Relaxed structures from a DFT study of Sr on C's site in Si2CN4 (Aea2)

They can include metastable forms and reference structures, such as a clean host or a free molecule. Learned potentials proposed many of the starting structures, and made any amorphous part.

A periodic cell (C11N48Si24Sr, charge -2), relaxed in r2SCAN with forces of up to 0.26 eV/Å left:
84
Lattice="10.9346 0 0 5.4673 -6.963 -7.2743 5.4673 6.963 -7.2743" pbc="T T T"
C 16.331 0.042 -14.3
Sr 10.956 0.022 -12.475
N 19.308 -1.177 -12.177
N 13.92 -1.053 -12.004
C 19.072 -0.013 -11.977
C 13.767 0.136 -11.901
N 13.47 1.301 -11.754
N 18.963 1.182 -11.738
Si 13.109 -4.114 -9.752
Si 7.685 -4.013 -9.759
Si 11.415 2.861 -9.767
Si 8.726 4.243 -9.755
Si 15.873 -2.802 -9.692
N 10.967 1.198 -9.687
Si 16.946 2.872 -9.71
Si 10.371 -2.909 -9.634
N 10.818 -1.216 -9.566
C 10.893 -0.008 -9.559
Si 14.186 4.17 -9.628
C 16.34 0.048 -9.499
N 16.559 1.235 -9.53
N 16.098 -1.13 -9.431
N 17.127 -3.692 -8.975
N 14.352 -3.213 -8.969
N 12.933 3.128 -8.997
N 7.549 3.216 -9.028
N 10.227 3.825 -8.98
N 11.647 -3.777 -8.878
N 8.86 -3.075 -8.868
N 15.722 3.801 -8.906
N 8.632 1.243 -7.355
Si 7.773 2.719 -7.387
Si 5.98 -4.303 -7.297
Si 14.226 -2.899 -7.282
N 12.913 0.949 -7.285
Si 12.962 2.637 -7.341
Si 10.357 4.179 -7.303
Si 11.468 -4.124 -7.215
Si 8.726 -2.751 -7.209
C 13.343 -0.172 -7.158
Si 15.875 3.703 -7.171
N 5.626 -5.848 -7.097
C 8.502 0.061 -7.126
N 10.746 5.807 -7.061
N 13.708 -1.305 -6.997
N 10.973 -5.723 -6.922
N 8.411 -1.113 -6.86
N 6.234 2.616 -6.729
N 15.754 -3.091 -6.576
N 14.293 3.295 -6.575
N 8.828 3.848 -6.564
N 13.015 -3.881 -6.509
N 7.521 -3.699 -6.507
N 10.284 -3.087 -6.492
N 11.543 3.208 -6.548
N 5.223 4.638 -5.785
Si 5.955 3.027 -4.969
Si 14.444 4.109 -5.016
Si 7.664 -4.015 -4.858
Si 4.939 -2.689 -4.926
Si 8.723 4.225 -4.891
Si 13.154 -4.142 -4.822
Si 10.416 -2.714 -4.817
Si 11.495 2.949 -4.841
N 5.254 -1.087 -4.568
C 5.551 0.102 -4.602
C 10.972 0.106 -4.568
N 5.864 1.257 -4.556
N 11.144 1.297 -4.552
N 10.806 -1.094 -4.535
N 6.132 -3.694 -4.136
N 11.63 -3.716 -4.108
N 3.434 -3.127 -4.144
N 8.896 -3.081 -4.058
N 7.458 3.38 -4.115
N 12.986 3.374 -4.143
N 10.221 3.871 -4.121
N 4.625 3.41 -3.853
N 7.996 1.191 -2.363
C 2.771 0.105 -2.273
N 2.671 1.301 -2.324
N 2.896 -1.102 -2.185
C 8.165 0.009 -2.205
N 8.3 -1.182 -2.017

A periodic cell (C11N48Si24Sr), relaxed in r2SCAN with forces of up to 0.25 eV/Å left:
84
Lattice="10.9346 0 0 5.4673 -6.963 -7.2743 5.4673 6.963 -7.2743" pbc="T T T"
Sr 13.298 -0.212 -14.271
C 16.387 0.037 -14.311
N 18.934 1.242 -11.969
C 19.128 0.059 -11.868
N 13.849 -1.251 -11.753
N 19.3 -1.123 -11.698
N 13.471 1.126 -11.658
C 13.673 -0.062 -11.614
Si 7.631 -4.15 -9.737
Si 13.09 -4.133 -9.676
Si 15.896 -2.881 -9.658
Si 10.333 -2.8 -9.67
Si 11.481 2.821 -9.66
Si 16.876 2.852 -9.669
Si 8.731 4.098 -9.72
Si 14.2 4.185 -9.699
C 16.405 -0.019 -9.46
N 10.67 -1.17 -9.369
N 16.329 -1.231 -9.447
C 10.887 0.015 -9.394
N 11.105 1.202 -9.354
N 16.474 1.195 -9.438
N 14.329 -3.152 -8.959
N 17.043 -3.977 -8.946
N 11.573 -3.749 -8.938
N 8.816 -3.203 -8.924
N 7.505 3.158 -8.948
N 13.001 3.201 -8.937
N 10.243 3.8 -8.938
N 15.73 3.931 -8.948
N 5.585 -6.327 -7.385
Si 5.837 -4.694 -7.303
Si 11.431 -4.068 -7.265
Si 14.237 -2.806 -7.271
Si 7.594 2.819 -7.256
Si 13.231 2.913 -7.253
Si 10.4 4.141 -7.262
Si 15.939 4.627 -7.286
Si 8.581 -2.906 -7.241
N 11.136 -5.744 -6.998
N 8.12 -1.271 -6.955
N 14.037 -1.12 -7.023
C 8.006 -0.062 -6.994
C 13.821 0.074 -7.018
N 7.88 1.149 -6.98
N 13.62 1.27 -6.961
N 10.568 5.834 -7.015
N 5.533 6.2 -6.951
N 7.484 -4.092 -6.536
N 12.917 -3.651 -6.52
N 15.691 -3.413 -6.544
N 10.152 -3.186 -6.521
N 11.658 3.238 -6.531
N 6.138 3.405 -6.523
N 8.867 3.786 -6.51
N 14.375 4.014 -6.546
Si 13.102 -4.091 -4.865
Si 4.947 -2.882 -4.917
Si 11.488 2.827 -4.866
Si 5.933 2.862 -4.895
Si 14.2 4.247 -4.851
Si 7.631 -4.203 -4.815
Si 10.351 -2.815 -4.848
N 5.329 -1.218 -4.753
C 5.442 -0.01 -4.78
N 5.548 1.198 -4.768
Si 8.726 4.055 -4.796
C 10.926 0.003 -4.669
N 11.182 1.181 -4.673
N 10.678 -1.175 -4.622
N 6.134 -3.814 -4.071
N 11.592 -3.758 -4.089
N 3.424 -3.173 -4.114
N 8.848 -3.205 -4.101
N 7.466 3.132 -4.093
N 12.975 3.243 -4.12
N 10.241 3.729 -4.079
N 4.748 3.807 -4.07
C 2.799 -0.016 -2.422
N 2.731 1.185 -2.389
N 2.867 -1.21 -2.193
N 8.27 -1.169 -2.226
C 8.133 0.026 -2.179
N 7.952 1.214 -2.084

A periodic cell (C11N48Si24Sr, charge +2), relaxed in r2SCAN with forces of up to 0.18 eV/Å left:
84
Lattice="10.9346 0 0 5.4673 -6.963 -7.2743 5.4673 6.963 -7.2743" pbc="T T T"
N 21.358 0.058 -14.402
Sr 13.339 0.016 -14.303
C 16.368 0.061 -14.319
C 19.129 0.038 -11.907
N 18.962 1.228 -11.928
N 13.747 -1.224 -11.821
N 19.298 -1.154 -11.829
C 13.663 -0.028 -11.656
N 13.531 1.171 -11.741
Si 7.656 -4.124 -9.739
Si 13.123 -4.131 -9.679
Si 10.375 -2.786 -9.689
Si 15.878 -2.82 -9.692
Si 11.466 2.829 -9.672
Si 16.921 2.808 -9.715
Si 8.725 4.098 -9.727
Si 14.196 4.189 -9.695
C 16.418 -0.01 -9.457
N 10.678 -1.157 -9.389
N 16.342 -1.216 -9.426
C 10.886 0.03 -9.407
N 11.095 1.217 -9.367
N 16.486 1.197 -9.438
N 17.069 -3.869 -8.957
N 11.605 -3.743 -8.95
N 14.348 -3.136 -8.958
N 12.99 3.202 -8.95
N 10.24 3.827 -8.953
N 15.732 3.832 -8.959
N 8.861 -3.199 -8.94
N 7.51 3.152 -8.949
Si 5.978 -4.283 -7.281
Si 11.473 -4.064 -7.276
Si 8.69 -2.84 -7.265
Si 14.226 -2.775 -7.279
Si 7.647 2.786 -7.269
Si 13.135 2.862 -7.272
Si 10.37 4.181 -7.277
Si 15.854 4.153 -7.293
N 5.543 5.975 -7.172
N 11.147 -5.729 -6.998
N 8.173 -1.26 -6.958
N 14.017 -1.12 -6.998
C 8.074 -0.053 -6.998
C 13.752 0.06 -7.01
N 7.958 1.151 -6.978
N 13.501 1.243 -6.963
N 10.469 5.881 -7.03
N 7.551 -3.976 -6.524
N 12.967 -3.686 -6.53
N 15.72 -3.293 -6.532
N 10.218 -3.155 -6.524
N 6.151 3.257 -6.513
N 11.62 3.279 -6.533
N 8.846 3.81 -6.522
N 14.35 3.874 -6.536
Si 13.126 -4.111 -4.873
Si 4.949 -2.843 -4.868
Si 11.46 2.851 -4.871
Si 7.671 -4.142 -4.791
Si 10.398 -2.782 -4.848
Si 5.959 2.816 -4.843
Si 8.713 4.085 -4.815
Si 14.193 4.198 -4.846
N 5.352 -1.215 -4.676
C 5.449 -0.011 -4.693
C 10.925 0.032 -4.657
N 5.534 1.194 -4.66
N 11.085 1.227 -4.659
N 10.771 -1.162 -4.589
N 6.149 -3.808 -4.087
N 11.614 -3.766 -4.108
N 3.432 -3.178 -4.116
N 8.88 -3.149 -4.097
N 7.489 3.133 -4.094
N 12.973 3.21 -4.121
N 4.769 3.819 -4.094
N 10.239 3.798 -4.099
C 2.732 -0.016 -2.418
N 2.608 1.179 -2.254
N 2.818 -1.21 -2.231
N 8.376 -1.162 -2.116
C 8.196 0.031 -2.14
N 8.011 1.219 -2.092

A periodic cell (C11N48Si24Sr, charge +4), relaxed in r2SCAN with forces of up to 0.19 eV/Å left:
84
Lattice="10.9346 0 0 5.4673 -6.963 -7.2743 5.4673 6.963 -7.2743" pbc="T T T"
C 16.577 -0.031 -14.348
N 21.612 0.089 -14.335
N 19.241 -1.183 -11.962
N 13.75 -1.179 -11.88
C 19.121 0.015 -11.903
N 13.48 1.209 -11.832
N 19.011 1.212 -11.817
C 13.597 0.006 -11.709
Si 7.651 -4.126 -9.747
Si 13.137 -4.139 -9.7
Si 10.395 -2.798 -9.702
Si 15.823 -2.765 -9.745
Si 11.441 2.804 -9.701
Si 16.932 2.784 -9.739
Si 8.706 4.099 -9.713
Si 14.165 4.182 -9.695
N 11.114 1.18 -9.453
N 16.281 -1.194 -9.392
C 10.879 0 -9.417
C 16.379 0.007 -9.442
N 16.469 1.206 -9.419
N 10.644 -1.181 -9.325
N 11.618 -3.773 -8.966
N 17.072 -3.738 -8.959
N 14.34 -3.134 -8.966
N 7.497 3.146 -8.954
N 12.954 3.194 -8.963
N 10.218 3.783 -8.959
N 15.711 3.775 -8.974
N 8.892 -3.259 -8.945
Si 11.496 -4.12 -7.296
Si 6.095 -3.604 -7.313
Si 8.785 -2.798 -7.295
Si 14.148 -2.784 -7.295
Si 7.681 2.786 -7.286
Si 13.082 2.781 -7.3
Si 15.773 3.791 -7.315
Si 10.405 4.104 -7.29
N 16.048 5.945 -7.097
Sr 8.502 -6.628 -7.04
N 11.057 -5.777 -7.049
N 8.183 -1.252 -7.019
N 13.773 -1.195 -6.958
C 8.13 -0.036 -7.027
C 13.656 0.002 -7.03
N 8.04 1.165 -6.973
N 13.553 1.201 -7.033
N 10.81 5.762 -7.033
N 8.849 3.859 -6.555
N 7.555 -3.888 -6.531
N 13.002 -3.82 -6.542
N 10.254 -3.193 -6.527
N 15.695 -3.119 -6.503
N 11.584 3.133 -6.536
N 6.165 3.201 -6.511
N 14.313 3.762 -6.53
Si 13.129 -4.151 -4.858
Si 10.41 -2.793 -4.851
Si 11.437 2.804 -4.854
Si 7.643 -4.09 -4.777
Si 4.905 -2.764 -4.795
Si 5.973 2.829 -4.812
Si 8.71 4.121 -4.848
Si 14.174 4.164 -4.848
N 10.802 -1.182 -4.616
C 5.427 0.034 -4.599
C 10.916 0.016 -4.598
N 5.516 1.234 -4.59
N 5.327 -1.167 -4.547
N 11.038 1.214 -4.5
N 6.117 -3.773 -4.103
N 11.605 -3.8 -4.122
N 3.387 -3.149 -4.111
N 8.876 -3.133 -4.1
N 7.505 3.165 -4.107
N 12.96 3.183 -4.121
N 10.236 3.829 -4.133
N 4.774 3.853 -4.116
C 2.607 -0.034 -2.368
C 8.228 0.026 -2.153
N 2.407 1.155 -2.207
N 2.834 -1.202 -2.148
N 8.417 -1.165 -2.081
N 8.06 1.217 -2.119

A periodic cell (C11N48Si24Sr, charge -1, atomic moments summing to 0.6 μB), relaxed in r2SCAN with forces of up to 0.15 eV/Å left:
84
Lattice="10.9346 0 0 5.4673 -6.963 -7.2743 5.4673 6.963 -7.2743" pbc="T T T"
C 16.333 0.034 -14.298
Sr 10.95 -0.022 -12.376
N 19.336 -1.17 -12.162
N 13.912 -1.064 -12.015
C 19.083 -0.006 -11.972
C 13.766 0.126 -11.919
N 13.442 1.287 -11.791
N 18.986 1.192 -11.747
Si 13.113 -4.123 -9.756
Si 7.707 -4.006 -9.772
Si 11.417 2.86 -9.764
Si 15.864 -2.791 -9.711
N 10.967 1.195 -9.688
Si 16.944 2.869 -9.71
Si 8.721 4.237 -9.748
Si 10.384 -2.914 -9.645
N 10.834 -1.219 -9.599
C 10.9 -0.01 -9.55
Si 14.19 4.168 -9.628
C 16.343 0.046 -9.5
N 16.559 1.231 -9.532
N 16.105 -1.135 -9.43
N 17.137 -3.678 -8.983
N 14.359 -3.219 -8.969
N 12.937 3.123 -9.003
N 7.547 3.21 -9.026
N 10.227 3.824 -8.984
N 11.652 -3.782 -8.882
N 8.87 -3.067 -8.876
N 15.726 3.803 -8.905
N 8.617 1.223 -7.35
Si 7.77 2.707 -7.387
Si 6.001 -4.146 -7.315
Si 14.204 -2.895 -7.29
N 12.928 0.947 -7.289
Si 12.968 2.637 -7.344
Si 10.36 4.173 -7.305
Si 11.465 -4.135 -7.219
Si 8.743 -2.745 -7.217
C 13.366 -0.168 -7.154
Si 15.88 3.71 -7.168
N 5.446 -5.703 -7.072
C 8.483 0.045 -7.115
N 10.746 5.801 -7.057
N 13.744 -1.297 -6.984
N 10.972 -5.729 -6.921
N 8.386 -1.13 -6.844
N 6.23 2.612 -6.728
N 15.732 -3.122 -6.555
N 11.546 3.2 -6.553
N 14.296 3.305 -6.579
N 8.83 3.836 -6.57
N 13.012 -3.881 -6.511
N 7.528 -3.722 -6.523
N 10.284 -3.093 -6.493
N 5.24 4.665 -5.794
Si 5.963 3.013 -4.975
Si 14.44 4.11 -5.023
Si 7.669 -4.017 -4.851
Si 4.932 -2.688 -4.9
Si 8.724 4.209 -4.899
Si 13.148 -4.135 -4.822
Si 10.419 -2.715 -4.818
Si 11.498 2.939 -4.849
N 5.27 -1.093 -4.586
C 5.563 0.098 -4.606
C 10.977 0.102 -4.567
N 5.873 1.251 -4.551
N 10.803 -1.097 -4.534
N 11.158 1.292 -4.543
N 6.127 -3.713 -4.146
N 11.627 -3.722 -4.108
N 3.427 -3.12 -4.14
N 8.894 -3.087 -4.062
N 7.458 3.377 -4.116
N 12.988 3.375 -4.148
N 10.223 3.864 -4.129
N 4.628 3.411 -3.868
N 8.009 1.188 -2.364
C 2.763 0.105 -2.257
N 2.638 1.303 -2.268
N 2.887 -1.101 -2.182
C 8.168 0.004 -2.21
N 8.306 -1.186 -2.017

A periodic cell (C11N48Si24Sr, charge +1, atomic moments summing to 0.6 μB), relaxed in r2SCAN with forces of up to 0.20 eV/Å left:
84
Lattice="10.9346 0 0 5.4673 -6.963 -7.2743 5.4673 6.963 -7.2743" pbc="T T T"
Sr 13.436 -0.062 -14.276
C 16.407 0.029 -14.312
N 18.937 1.245 -11.972
C 19.125 0.062 -11.872
N 13.826 -1.255 -11.788
N 19.307 -1.121 -11.713
N 13.467 1.122 -11.671
C 13.658 -0.07 -11.618
Si 7.632 -4.156 -9.736
Si 13.087 -4.13 -9.679
Si 15.884 -2.872 -9.666
Si 10.331 -2.797 -9.669
Si 11.483 2.815 -9.656
Si 16.884 2.84 -9.675
Si 8.734 4.083 -9.719
Si 14.195 4.194 -9.698
C 16.402 -0.021 -9.456
N 10.658 -1.17 -9.363
N 16.345 -1.235 -9.443
C 10.885 0.014 -9.386
N 11.115 1.198 -9.35
N 16.453 1.195 -9.433
N 14.325 -3.145 -8.96
N 17.029 -3.994 -8.95
N 11.57 -3.749 -8.941
N 8.811 -3.208 -8.924
N 7.506 3.144 -8.949
N 13.008 3.198 -8.937
N 10.246 3.796 -8.938
N 15.743 3.945 -8.947
N 16.381 -6.327 -7.268
Si 5.859 -4.617 -7.305
Si 11.429 -4.069 -7.268
Si 14.229 -2.805 -7.273
Si 7.604 2.813 -7.258
Si 13.227 2.9 -7.255
Si 10.405 4.134 -7.264
Si 15.908 4.552 -7.295
Si 8.586 -2.898 -7.243
N 5.662 6.255 -7.124
N 11.136 -5.748 -7
N 14.068 -1.121 -7.011
C 7.987 -0.068 -6.986
C 13.844 0.072 -7.008
N 7.854 1.142 -6.973
N 13.639 1.268 -6.954
N 10.569 5.83 -7.014
N 8.105 -1.278 -6.947
N 7.477 -4.103 -6.534
N 12.914 -3.648 -6.52
N 15.689 -3.443 -6.537
N 10.145 -3.196 -6.52
N 11.664 3.234 -6.529
N 6.143 3.429 -6.525
N 8.875 3.773 -6.513
N 14.372 4.019 -6.54
Si 13.1 -4.089 -4.866
Si 4.95 -2.88 -4.905
Si 11.481 2.821 -4.867
Si 5.93 2.86 -4.892
Si 7.636 -4.201 -4.799
Si 10.353 -2.815 -4.85
N 5.339 -1.22 -4.776
C 5.441 -0.01 -4.799
N 5.535 1.199 -4.788
Si 8.722 4.048 -4.805
Si 14.191 4.243 -4.836
C 10.922 0.001 -4.67
N 11.174 1.179 -4.663
N 10.678 -1.178 -4.622
N 6.137 -3.817 -4.069
N 11.591 -3.76 -4.089
N 3.425 -3.172 -4.116
N 8.851 -3.203 -4.095
N 7.462 3.129 -4.097
N 12.971 3.232 -4.116
N 10.238 3.733 -4.082
N 4.747 3.813 -4.073
C 2.772 -0.035 -2.419
N 2.682 1.166 -2.334
N 2.858 -1.224 -2.19
N 8.286 -1.162 -2.203
C 8.138 0.033 -2.171
N 7.961 1.221 -2.08

A periodic cell (C11N48Si24Sr, charge +3, atomic moments summing to 0.6 μB), relaxed in r2SCAN with forces of up to 0.11 eV/Å left:
84
Lattice="10.9346 0 0 5.4673 -6.963 -7.2743 5.4673 6.963 -7.2743" pbc="T T T"
Sr 13.482 -0.127 -14.323
C 16.394 0.052 -14.333
N 21.623 -0.087 -14.244
C 19.106 0.014 -11.897
N 13.537 1.186 -11.866
N 18.916 1.202 -11.894
N 13.739 -1.209 -11.778
N 19.289 -1.175 -11.842
C 13.652 -0.006 -11.684
Si 7.672 -4.126 -9.754
Si 13.13 -4.147 -9.687
Si 10.395 -2.798 -9.714
Si 15.834 -2.769 -9.736
Si 11.451 2.811 -9.679
Si 16.917 2.812 -9.729
Si 8.71 4.086 -9.73
Si 14.184 4.184 -9.691
C 16.405 0.005 -9.46
N 16.5 1.203 -9.462
N 10.673 -1.175 -9.379
N 16.306 -1.199 -9.392
C 10.888 0.01 -9.417
N 11.103 1.195 -9.395
N 11.613 -3.758 -8.961
N 17.077 -3.769 -8.968
N 14.339 -3.125 -8.97
N 12.968 3.2 -8.959
N 10.221 3.804 -8.957
N 15.712 3.79 -8.963
N 8.888 -3.228 -8.95
N 7.493 3.162 -8.946
Si 11.478 -4.081 -7.289
Si 6.081 -3.682 -7.317
Si 8.766 -2.798 -7.294
Si 14.156 -2.755 -7.3
Si 7.659 2.779 -7.275
Si 13.11 2.851 -7.283
Si 15.843 4.032 -7.292
Si 10.372 4.167 -7.287
N 5.581 5.764 -7.15
N 11.071 -5.72 -7.005
N 8.172 -1.245 -7.021
N 13.86 -1.14 -6.992
C 8.154 -0.03 -7.034
C 13.668 0.052 -7.014
N 8.116 1.175 -6.989
N 13.483 1.241 -6.968
N 10.556 5.854 -7.048
N 7.548 -3.887 -6.534
N 12.982 -3.748 -6.539
N 15.688 -3.161 -6.51
N 10.25 -3.136 -6.528
N 6.138 3.135 -6.52
N 11.599 3.249 -6.537
N 14.336 3.837 -6.538
N 8.814 3.878 -6.543
Si 13.108 -4.143 -4.871
Si 11.45 2.844 -4.873
Si 14.195 4.183 -4.853
Si 7.663 -4.119 -4.792
Si 4.923 -2.816 -4.804
Si 10.396 -2.769 -4.844
Si 5.97 2.787 -4.83
Si 8.7 4.103 -4.825
N 5.34 -1.214 -4.582
N 10.751 -1.152 -4.572
C 5.445 -0.012 -4.595
C 10.903 0.042 -4.624
N 11.057 1.238 -4.603
N 5.54 1.187 -4.542
N 6.134 -3.817 -4.097
N 11.604 -3.758 -4.116
N 3.408 -3.201 -4.117
N 8.871 -3.141 -4.1
N 7.501 3.13 -4.103
N 12.969 3.197 -4.128
N 4.781 3.817 -4.117
N 10.233 3.822 -4.122
C 2.673 -0.02 -2.427
N 2.832 -1.208 -2.26
N 2.482 1.161 -2.224
N 8.391 -1.165 -2.101
C 8.221 0.028 -2.133
N 8.056 1.22 -2.084

A periodic cell (C11N48Si24Sr, charge -2), relaxed in r2SCAN with forces of up to 0.12 eV/Å left:
84
Lattice="10.9346 0 0 5.4673 -6.963 -7.2743 5.4673 6.963 -7.2743" pbc="T T T"
C 16.405 0.007 -14.334
N 18.932 1.165 -11.788
N 13.899 -1.151 -11.745
C 13.709 0.047 -11.666
C 19.104 -0.035 -11.697
N 19.257 -1.218 -11.533
N 13.541 1.228 -11.513
Si 7.753 -4.004 -9.768
Si 10.479 -2.814 -9.777
Si 11.38 2.821 -9.772
Si 14.109 4.007 -9.761
Si 13.175 -4.195 -9.718
Si 15.905 -2.843 -9.683
C 10.924 0.005 -9.655
Si 16.898 2.826 -9.683
Si 8.682 4.201 -9.714
N 11.024 -1.201 -9.637
N 10.823 1.212 -9.631
N 16.215 -1.201 -9.373
C 16.412 -0.011 -9.411
N 16.613 1.179 -9.377
N 11.665 -3.814 -8.963
N 14.392 -3.248 -8.951
N 8.972 -3.075 -8.966
N 12.887 3.075 -8.964
N 10.195 3.829 -8.962
N 17.154 -3.788 -8.937
N 7.472 3.247 -8.945
N 15.643 3.761 -8.939
N 9.09 -0.837 -7.388
N 12.735 0.83 -7.386
Si 11.468 -4.148 -7.282
Si 14.198 -2.911 -7.275
Si 8.902 -2.529 -7.324
Si 12.947 2.523 -7.323
Si 7.676 2.919 -7.268
Si 10.395 4.167 -7.281
Si 6.254 -3.851 -7.183
C 13.245 -0.243 -7.197
C 8.631 0.255 -7.189
Si 15.602 3.82 -7.186
N 10.955 -5.75 -7.034
N 13.713 -1.329 -6.963
N 10.921 5.763 -7.037
N 8.23 1.365 -6.945
N 13.009 -3.931 -6.532
N 10.329 -3.116 -6.527
N 15.711 -3.132 -6.543
N 7.548 -2.981 -6.459
N 14.305 2.963 -6.457
N 6.153 3.109 -6.546
N 11.524 3.121 -6.527
N 8.845 3.974 -6.531
N 6.617 -5.277 -6.366
N 15.268 5.257 -6.375
Si 7.486 -4.278 -5.097
Si 14.379 4.282 -5.107
Si 4.879 -2.785 -4.862
Si 6.051 2.786 -4.857
Si 13.107 -4.195 -4.826
Si 10.34 -2.845 -4.824
Si 11.525 2.843 -4.825
Si 8.76 4.209 -4.817
N 5.061 -1.13 -4.555
C 5.467 0.002 -4.583
C 10.938 -0.001 -4.552
N 10.697 -1.188 -4.504
N 5.871 1.135 -4.53
N 11.181 1.184 -4.503
N 11.593 -3.795 -4.087
N 6.12 -3.672 -4.108
N 8.844 -3.28 -4.141
N 3.358 -3.159 -4.107
N 7.568 3.176 -4.11
N 13.017 3.291 -4.143
N 4.805 3.675 -4.113
N 10.271 3.785 -4.088
N 8.243 -1.282 -2.254
N 2.705 1.282 -2.283
C 8.159 -0.082 -2.248
C 2.772 0.083 -2.25
N 2.759 -1.133 -2.111
N 8.137 1.134 -2.146
Sr 11.064 -0.082 -0.289

A periodic cell (C11N48Si24Sr, charge +4), relaxed in HSE06 with forces of up to 0.18 eV/Å left:
84
Lattice="10.9346 0 0 5.4673 -6.963 -7.2743 5.4673 6.963 -7.2743" pbc="T T T"
C 16.563 -0.028 -14.348
N 19.288 -1.184 -11.995
N 13.784 -1.17 -11.86
C 19.119 0.001 -11.93
N 13.455 1.198 -11.865
N 18.958 1.184 -11.849
C 13.6 0.005 -11.726
Si 13.133 -4.153 -9.692
Si 7.652 -4.121 -9.745
Si 10.398 -2.799 -9.702
Si 15.813 -2.775 -9.738
Si 11.425 2.808 -9.7
Si 16.944 2.776 -9.742
Si 8.7 4.104 -9.716
Si 14.163 4.174 -9.687
N 11.085 1.185 -9.456
N 10.661 -1.174 -9.379
N 16.221 -1.188 -9.408
C 10.873 0.006 -9.439
C 16.391 -0.003 -9.444
N 16.553 1.182 -9.418
N 11.617 -3.771 -8.958
N 17.08 -3.721 -8.954
N 14.345 -3.171 -8.951
N 12.935 3.203 -8.96
N 15.699 3.726 -8.963
N 10.206 3.787 -8.954
N 8.894 -3.256 -8.94
N 7.489 3.171 -8.943
Si 11.5 -4.121 -7.291
Si 6.093 -3.598 -7.309
Si 8.791 -2.791 -7.291
Si 14.148 -2.788 -7.291
Si 7.69 2.784 -7.282
Si 13.049 2.777 -7.302
Si 15.756 3.657 -7.315
Si 10.386 4.118 -7.286
Sr 8.51 -6.589 -7.051
C 13.62 -0.007 -7.051
N 13.469 1.18 -7.058
N 5.339 -6.669 -6.999
N 11.103 -5.786 -7.049
N 8.235 -1.233 -7.017
N 13.78 -1.191 -6.99
C 8.168 -0.026 -7.035
N 8.074 1.167 -7.003
N 10.752 5.783 -7.045
N 16.103 6.181 -7.026
N 7.555 -3.867 -6.529
N 12.998 -3.81 -6.536
N 10.25 -3.214 -6.516
N 15.692 -3.12 -6.498
N 6.165 3.15 -6.5
N 11.574 3.164 -6.527
N 14.309 3.716 -6.526
N 8.838 3.861 -6.54
Si 13.122 -4.163 -4.859
Si 11.435 2.803 -4.853
Si 14.182 4.152 -4.852
Si 7.635 -4.093 -4.777
Si 4.893 -2.773 -4.791
Si 10.4 -2.796 -4.842
Si 5.98 2.807 -4.795
Si 8.708 4.122 -4.835
N 10.765 -1.178 -4.615
C 5.433 0.016 -4.568
C 10.915 0.01 -4.609
N 5.572 1.204 -4.553
N 5.283 -1.172 -4.526
N 11.072 1.198 -4.54
N 6.112 -3.771 -4.102
N 11.605 -3.793 -4.119
N 3.384 -3.177 -4.106
N 8.871 -3.149 -4.091
N 7.499 3.177 -4.094
N 12.954 3.195 -4.117
N 4.766 3.814 -4.107
N 10.23 3.806 -4.121
C 2.604 -0.024 -2.374
N 2.834 -1.187 -2.201
C 8.232 0.011 -2.157
N 2.407 1.16 -2.199
N 8.028 1.189 -2.155
N 8.45 -1.168 -2.077

A periodic cell (C11N48Si24Sr, charge +3, net moment 1 μB), relaxed in HSE06:
84
Lattice="10.9346 0 0 5.4673 -6.963 -7.2743 5.4673 6.963 -7.2743" pbc="T T T"
Sr 13.471 -0.164 -14.325
C 16.382 0.052 -14.338
N 10.694 -0.113 -14.228
N 19.301 -1.168 -11.857
C 19.114 0.015 -11.905
N 13.525 1.182 -11.894
N 18.92 1.195 -11.906
N 13.747 -1.2 -11.805
C 13.649 -0.004 -11.717
Si 7.674 -4.124 -9.741
Si 13.132 -4.147 -9.683
Si 10.397 -2.796 -9.713
Si 15.83 -2.767 -9.736
Si 11.451 2.812 -9.68
Si 16.916 2.813 -9.725
Si 8.707 4.084 -9.721
Si 14.181 4.183 -9.686
C 16.405 0.006 -9.465
N 16.511 1.195 -9.472
N 10.675 -1.168 -9.394
N 16.295 -1.191 -9.406
C 10.889 0.011 -9.426
N 11.105 1.19 -9.411
N 11.618 -3.75 -8.958
N 17.079 -3.755 -8.966
N 14.341 -3.131 -8.964
N 12.963 3.207 -8.955
N 10.218 3.795 -8.953
N 15.706 3.782 -8.959
N 8.895 -3.229 -8.944
N 7.486 3.168 -8.939
Si 11.477 -4.082 -7.287
Si 6.085 -3.649 -7.317
Si 8.774 -2.793 -7.291
Si 14.153 -2.751 -7.297
Si 7.657 2.782 -7.272
Si 13.109 2.853 -7.281
Si 15.842 4.017 -7.288
Si 10.373 4.169 -7.286
N 5.584 5.755 -7.134
N 10.545 5.861 -7.059
N 11.076 -5.729 -7.016
N 8.185 -1.235 -7.03
N 13.862 -1.129 -7.004
C 8.152 -0.027 -7.04
C 13.663 0.055 -7.021
N 8.1 1.17 -7.001
N 13.472 1.236 -6.982
N 7.547 -3.863 -6.533
N 12.979 -3.745 -6.536
N 15.685 -3.151 -6.504
N 10.251 -3.142 -6.52
N 6.141 3.132 -6.511
N 11.603 3.258 -6.528
N 14.337 3.825 -6.528
N 8.817 3.873 -6.542
Si 13.112 -4.143 -4.868
Si 11.451 2.841 -4.868
Si 7.664 -4.114 -4.795
Si 4.921 -2.811 -4.798
Si 10.399 -2.771 -4.84
Si 5.969 2.785 -4.824
Si 8.697 4.103 -4.826
Si 14.194 4.179 -4.847
N 5.334 -1.206 -4.569
N 10.748 -1.147 -4.583
C 5.446 -0.012 -4.58
C 10.904 0.04 -4.626
N 11.065 1.228 -4.609
N 5.551 1.18 -4.537
N 6.138 -3.809 -4.097
N 11.611 -3.753 -4.11
N 3.409 -3.203 -4.107
N 8.877 -3.148 -4.094
N 7.498 3.138 -4.097
N 12.967 3.199 -4.117
N 4.777 3.807 -4.112
N 10.227 3.812 -4.12
C 2.677 -0.019 -2.4
N 2.843 -1.201 -2.25
N 2.483 1.158 -2.208
N 8.389 -1.161 -2.109
C 8.216 0.025 -2.135
N 8.047 1.21 -2.094
